Computed values

* fluorite CdF2 (No. 225), under an applied pressure of 5 GPa: GW (G0W0 from PBE) calculated smallest direct gap 6.508 eV; vs measured: CdF2 (Fm-3m) at ambient pressure: smallest direct gap = 8.7 eV
* Y3GaN4 (No. 115), in the In3GaN4 lattice: B3LYP calculated smallest direct gap 3.442 eV
* B3 AlAs, under an applied pressure of 8 GPa: GW (G0W0 from PBE) calculated smallest direct gap 3.798 eV; vs measured: AlAs (F-43m) at ambient pressure: smallest direct gap = 3.1 eV (300 K, at Gamma)
* LiYS2 (No. 166): WC calculated smallest direct gap 2.792 eV
* K2PdBr4 (No. 123), uniaxial [001] strain of +3%, laterally clamped: PBEsol0 calculated smallest direct gap 3.249 eV; vs measured: unstrained K2PdBr4 (P4/mmm): optical gap = 1.82 eV (single crystal, 8 K, optical absorption)
* α-LiAlO2, under an applied pressure of 4.5 GPa: GW (G0W0 from PBE) calculated smallest direct gap 9.708 eV
* zincblende BAs, -0.75% strain applied along the [110] axis: PBE calculated smallest direct gap 3.158 eV; vs measured: unstrained BAs (zinc blende, F-43m): smallest direct gap = 4.12 eV (300 K, spectroscopic ellipsometry)
* CdZn2Se3 (I-4m2): PBEsol calculated smallest direct gap 0.858 eV
* α-LiFeO2-type LiInO2, ε_biax = +1% in the (001) plane: PBE+D3 calculated smallest direct gap 2.230 eV
* ordered Sc0.5Al0.5N (No. 156): HSE06 calculated smallest direct gap 4.657 eV
* 2H-LiNbS2 (No. 194), -0.5% strain applied along the [0001] axis: HSE06 calculated smallest direct gap 2.212 eV
* O3-NaScO2, under an applied pressure of 2 GPa: LDA calculated smallest direct gap 4.768 eV
* tetragonal GeS2 (I-42d): PBEsol calculated smallest direct gap 2.620 eV
* ordered Sc0.5In0.5N (No. 123), ε_biax = -2% in the (001) plane: PBEsol calculated smallest direct gap 1.005 eV
* antiperovskite Ca3NBi (Pm-3m), on the lattice of Ca3NSb: HSE03 calculated smallest direct gap 0.812 eV
* zincblende CdTe, +3% biaxial (001) strain at constant perpendicular cell length: B3LYP calculated smallest direct gap 1.547 eV; vs measured: unstrained CdTe (F-43m): band gap = 1.5 eV (bulk)
* alpha-quartz SiO2, ε_biax = +2.4% in the (0001) plane: HSE06@PBE calculated smallest direct gap 7.855 eV; vs measured: unstrained SiO2 (P42/mnm): optical gap = 8.75 eV (single crystal, 290 K, optical absorption threshold)
* zincblende CdS (No. 216): PBE+SOC calculated smallest direct gap 1.126 eV; vs measured: band gap = 2.4 eV (zincblende, 300 K, direct)
* α-AlF3, ε_biax = -1.5% in the (0001) plane: PBE0@PBE calculated smallest direct gap 11.19 eV; vs measured: unstrained AlF3 (R-3c): band gap = 11.0 eV (approximate value)
* cubic Li3Sb, +0.8% strain applied along the [110] axis: mBJ calculated smallest direct gap 3.036 eV; vs measured: Li3Sb (Fm-3m): smallest direct gap = 3.1 eV (film, optical)
* SrGaGeH (P3m1): r²SCAN calculated smallest direct gap 0.926 eV
* KO3Br (R3m): HSE06 calculated smallest direct gap 5.062 eV
* ZnSiN2 (No. 166), ε_biax = +0.8% in the (0001) plane: PBE calculated smallest direct gap 2.602 eV
* zincblende ZnS (No. 216), +1.6% biaxial (001) strain at constant perpendicular cell length: PBE0@PBE calculated smallest direct gap 3.970 eV; vs measured: unstrained ZnS (β, zincblende, F-43m): band gap = 3.84 eV